Simulation summary

DFT (PBEsol) run on L21 Co2FeAl, under uniaxial strain of +1.5% in the [111] direction finished: average volume per atom = 11.2 Å³ per atom
N12 run on trigonal In2GaNAs2 [P3m1, No. 156] finished: average volume per atom = 21.7 Å³ per atom
PET-OMat-S (machine-learned potential) run on hexagonal BaAu2 [P6/mmm, No. 191] finished: average volume per atom = 29.4 Å³ per atom [experiment: volume = 27.44 Å³/atom (diffraction)]
DFT (PBEsol) run on dolomite CaMgC2O6 [R-3], +1.5% uniaxial strain along [0001] finished: average volume per atom = 10.7 Å³ per atom [experiment: unstrained CaMgC2O6 (R-3): volume = 10.65 Å³/atom (diffraction)]
PET-OMAD-S (machine-learned potential) run on cubic Sr5Mg3Ge4 [P-43m, No. 215] finished: average volume per atom = 30.3 Å³ per atom
HSE06+D3(BJ) run on monoclinic SnHfNb2S8 [P2/m, No. 10] finished: average volume per atom = 19.9 Å³ per atom
BEEF-vdW run on tetragonal HfCo2Cu [P4/mmm, No. 123] finished: average volume per atom = 13.2 Å³ per atom
HSE06 hybrid DFT run on tetragonal ZrWCoSi2 [I-4m2, No. 119], -1.5% (110) biaxial strain finished: average volume per atom = 15.0 Å³ per atom
r²SCAN+D3(BJ) run on trigonal Sn3S2Se4 [P3m1, No. 156], under uniaxial strain of -0.5% in the [0001] direction finished: average volume per atom = 25.1 Å³ per atom
AM05 run on δ-Al3Ni2 [P-3m1, No. 164] finished: average volume per atom = 13.5 Å³ per atom
HSE06 hybrid DFT run on orthorhombic K2AuBr3Cl [Amm2, No. 38] finished: average volume per atom = 34.2 Å³ per atom
SevenNet-0 (machine-learned potential) run on triclinic Cu2InGaSe3S [P1, No. 1] finished: average volume per atom = 23.0 Å³ per atom
MACE-MPA-0 (machine-learned potential) run on tetragonal La2Mn4AlGa3C2 [I4mm, No. 107] finished: average volume per atom = 15.3 Å³ per atom
optB88-vdW run on rhombohedral BaTiO3 [R3m] finished: average volume per atom = 13.3 Å³ per atom [experiment: volume = 12.83 Å³/atom (diffraction)]
PBEsol+D3 run on Sr2Lu2AgAuS6 [Amm2] finished: average volume per atom = 21.1 Å³ per atom
DFT-LDA run on tetragonal Au2ZnGeS4 [I-42m, No. 121] finished: average volume per atom = 20.3 Å³ per atom
PET-MAD-S 1.6 (machine-learned potential) run on Mg4CuGa [I422] finished: average volume per atom = 18.9 Å³ per atom
WC run on monoclinic Au5BiF8 [C2/m, No. 12] finished: average volume per atom = 15.9 Å³ per atom
GFN1-xTB (tight binding) run on AlB3N4 [P-43m], -0.5% uniaxial strain along [110] finished: average volume per atom = 7.2 Å³ per atom
WC run on hexagonal Hf2GeN [P6_3/mmc, No. 194] finished: average volume per atom = 15.0 Å³ per atom
r2SCAN meta-GGA run on ZnCd2C3N6 [C2/m], -1% biaxial strain in the (010) plane finished: average volume per atom = 12.2 Å³ per atom
DFT (PBEsol) run on monoclinic CuAlSO [P2/m, No. 10] finished: average volume per atom = 13.0 Å³ per atom
MS-PBEl run on TiB [P21/m] finished: average volume per atom = 10.7 Å³ per atom [experiment: TiB (Pnma): volume = 10.67 Å³/atom (diffraction)]
TM run on tetragonal InPS4 [I-4, No. 82], under uniaxial strain of +1.5% in the [001] direction finished: average volume per atom = 23.6 Å³ per atom [experiment: unstrained InPS4 (I-4): volume = 23.87 Å³/atom (diffraction)]